## Sn4Cs4BrCl11 (space group Pm)
Hartree-Fock results
cell volume per atom: 39.3 Å^3/atom

## zinc gallium scandium oxide Zn2Ga3ScO8 (space group R-3m)
r2SCAN results
cell volume per atom: 10.7 Å^3/atom

## Hg3S2Se (space group Imm2)
vdW-DF3-opt1 results
cell volume per atom: 26.7 Å^3/atom

## W3VCN3 (space group Pmm2)
r2SCAN+SOC results
cell volume per atom: 9.8 Å^3/atom

## KBaOH (space group P4/nmm)
r2SCAN results
cell volume per atom: 22.1 Å^3/atom

## SrAg2SiSSe3 (space group P1)
PBEsol results
cell volume per atom: 23.4 Å^3/atom

## magnesium zinc oxide MgZnO2 (space group P3m1), +2% isotropic strain within the (0001) plane
r2SCAN results
cell volume per atom: 12.0 Å^3/atom

## H3SBr (space group R3m), +1.5% uniaxial strain along [1-100]
rVV10 results
cell volume per atom: 15.2 Å^3/atom

## Cd2Sn2S3Se (space group Cm)
HISS results
cell volume per atom: 25.3 Å^3/atom

## CdLi2SiSe4 (space group I-4)
OFR2 results
cell volume per atom: 23.7 Å^3/atom

## Cs3KAu2AsP (space group Pm)
PBEsol+D3(BJ) results
cell volume per atom: 30.5 Å^3/atom

## rock-salt yttrium nitride, +1.5% isotropic strain within the (001) plane
PBEsol results
cell volume per atom: 14.6 Å^3/atom
measured: unstrained YN (Fm-3m): volume = 14.65 Å³/atom (diffraction)

## lutetium tungsten oxide LuWO4 (space group P2/c)
PET-OMAD-S (machine-learned potential) results
cell volume per atom: 12.5 Å^3/atom

## barium iridium nickel oxide Ba2IrNiO6 (space group Fm-3m)
r2SCAN results
cell volume per atom: 13.0 Å^3/atom

## Ag3NiAl4 (space group P4/mmm)
TM results
cell volume per atom: 14.9 Å^3/atom

## hexagonal magnesium boron nitride, under 4 GPa pressure
r2SCAN results
cell volume per atom: 11.9 Å^3/atom
measured: Mg3BN3 (P63/mmc) at ambient pressure: volume = 12.46 Å³/atom (diffraction)

## calcium lead sulfide Ca3PbS4 (space group P4/mmm), under 2 GPa pressure
PBEsol results
cell volume per atom: 22.6 Å^3/atom

## tellurium disulfide (TeS2) (space group C2)
rev-vdW-DF2 results
cell volume per atom: 25.7 Å^3/atom

## gold mercury indium telluride AuHg2InTe4 (space group I-42m)
vdW-DF2 results
cell volume per atom: 39.6 Å^3/atom

## InAuSn (space group F-43m)
HSEsol results
cell volume per atom: 23.6 Å^3/atom

## yttrium niobate (YNbO4) (space group P2/c), under 2.5 GPa pressure
rev-vdW-DF2 results
cell volume per atom: 12.1 Å^3/atom
measured: YNbO4 (C2/c) at ambient pressure: volume = 12.22 Å³/atom (diffraction)

## Sn3TaC (space group Pm-3m)
HSE06 results
cell volume per atom: 19.6 Å^3/atom

## NbTaCTe2 (space group C2/m)
LDA results
cell volume per atom: 19.2 Å^3/atom

## Ta4Mo (space group R-3m), +1.5% uniaxial strain along [11-20]
HISS results
cell volume per atom: 17.6 Å^3/atom

## neodymium lead nitride Nd3PbN (space group Pm-3m)
MACE-MPA-0 (machine-learned potential) results
cell volume per atom: 25.5 Å^3/atom

## magnesium mercury zinc sulfide MgHgZnS3 (space group P3m1)
PET-OMAD-S+D3(BJ) (machine-learned potential) results
cell volume per atom: 21.6 Å^3/atom

## calcium magnesium copper phosphide Ca3Mg2Cu2P4 (space group P-3m1)
LDA results
cell volume per atom: 18.5 Å^3/atom

## 8H-silicon carbide, +0.5% isotropic strain within the (0001) plane
GFN1-xTB (tight binding) results
cell volume per atom: 11.4 Å^3/atom
measured: unstrained SiC (8-layer polytype, P63mc): volume = 10.34 Å³/atom (diffraction)

## magnesium cadmium zinc telluride Mg2CdZn3Te6 (space group P3m1)
PET-OMat-S (machine-learned potential) results
cell volume per atom: 32.3 Å^3/atom

## Zn3Mg2Se4Te (space group R3m), ε_[1-100] = -1.2%, uniaxial
HSE06 results
cell volume per atom: 25.6 Å^3/atom

## germanium diselenide (GeSe2) (space group I-42d)
PET-MAD-S 1.6+D3(BJ) (machine-learned potential) results
cell volume per atom: 26.9 Å^3/atom

## lithium monosilicide (LiSi) (space group P3m1)
vdW-DF-cx results
cell volume per atom: 17.6 Å^3/atom
measured: LiSi (I41/a): volume = 15.70 Å³/atom (293 K, diffraction)